{"compound": "trigonal Te", "space_group": "P3121", "method": "PET-MAD-S 1.6 (machine-learned potential)", "remark": "doubtful: it relaxed to a cell whose proportions differ from the given one's by over 8%", "volume [Å³/atom]": 37, "observed": "volume 33.77 Å³/atom (diffraction)"}
{"compound": "ZnSe", "space_group": "P42/mnm", "system": "+0.75% biaxial strain in the (100) plane", "method": "r2SCAN meta-GGA", "computed band gap [eV]": 1.9, "observed": "unstrained ZnSe (cubic, F-43m): band gap 2.6 eV"}
{"compound": "CoGaAl", "space_group": "P42/mmc", "method": "DFT (PBEsol)", "volume [Å³/atom]": 14}
{"compound": "Hf1 Na2 Pb1 Se4", "space_group": "No. 10", "method": "HSE06 hybrid DFT", "formation energy [eV/atom]": -1.2}